DFT results

CdZn6S7 in R3m by r²SCAN => computed band gap 2.1 eV
ordered In0.2Ga0.6Al0.2Sb in R3m, rhombohedral by HSE => computed band gap 0.5 eV
V2ZnN in R-3m by HSE12s => computed band gap 0.0 eV
NiCuTe in F-43m, cubic, -2% biaxial strain in the (001) plane by HISS+SOC => computed band gap 0.0 eV
Mg3AlGaSe6 in R3m, rhombohedral, +3% uniaxial strain along [1-100], other dimensions held by rVV10 => computed band gap 0.0 eV
Ba3V2O8 in R-3m by LDA => computed band gap 3.7 eV; vs experimental value: band gap 3.8 eV (powder, diffuse reflectance)
Ba2SrTl2AsP3 in Cm, monoclinic by HSE (remark: doubtful) => computed band gap 0.4 eV
TiHfAu in P4/nmm, tetragonal by HISS+SOC => computed band gap 0.0 eV
CdSiCl6 in R-3, rhombohedral by GGA-PBEsol => computed band gap 2.3 eV
cesium nitrate in R3m, rhombohedral by HSE => computed band gap 5.3 eV
ZrTaTi2Si4 in Pm by r²SCAN => computed band gap 0.0 eV
Cd2GeSiP4 in I-4 by WC => computed band gap 1.2 eV